formula & symmetry & theory & remark & volume [Å³ per atom] & measured \\
\hline
MgLa$_3$Zn$_4$ intermetallic & R$\bar{3}$m, no. 166 & r2SCAN & - & 24.6 & - \\
VMnAl2 & F-43m & r2SCAN+rVV10 & - & 12.6 & - \\
MoGeSi & P4/nmm, no. 129 & PBEsol & - & 14.8 & - \\
hafnium tungsten oxide (HfWO$_5$) & P1, no. 1 & PBEsol & doubtful: it relaxed to a cell whose proportions differ from the given one's by over 8% & 13.7 & - \\
barium bismuth fluoride (BaBi$_2$F$_{12}$) & P$\bar{1}$, no. 2 & r2SCAN+D3(BJ) & - & 14.6 & - \\
Ta2V4RhNi & Pm & PET-OMat-S (machine-learned potential) & - & 14.4 & - \\
Ta$_2$CrMo$_2$Fe intermetallic & C2/m, no. 12 & r2SCAN & doubtful & 15.4 & - \\
Zn5SSe2Te2 & Cm & PBEsol & - & 23.8 & - \\
TaPd$_2$ intermetallic & Immm, no. 71 & PBEsol & - & 15.3 & volume = 15.36 Å³/atom (diffraction) \\
TiTaMo$_4$ intermetallic & Cmmm, no. 65 & PET-OMAD-S (machine-learned potential) & - & 15.7 & - \\
Mg$_3$Ru intermetallic & I4/mmm, no. 139 & PET-OMat-S (machine-learned potential) & - & 17.5 & - \\
BiGaO3 & Pcca & PET-OMat-S+D3(BJ) (machine-learned potential) & - & 14.1 & - \\
CdHg3SSe3 & Amm2 & MACE-MPA-0 (machine-learned potential) & - & 29.9 & - \\
Cd$_4$Sn$_2$SeS$_7$ & Pm, no. 6 & PET-MAD-S 1.6 (machine-learned potential) & - & 27.2 & - \\
Nb3TeCl7 & P-3m1 & r2SCAN+D3(BJ) & - & 23.7 & - \\
vanadium tin selenide (VSn$_2$Se$_6$) & R$\bar{3}$, no. 148 & rVV10 & not the ground state; doubtful & 24.9 & - \\